Calculated properties

| Crystal | measured | Method | Bulk modulus B [GPa] |
|---|---|---|---|
| benitoite-type BaTiSi3O9 | bulk modulus = 117.9 GPa (benitoite, low-pressure hexagonal, single crystal, single-crystal X-ray diffraction compression) | LDA | 125 |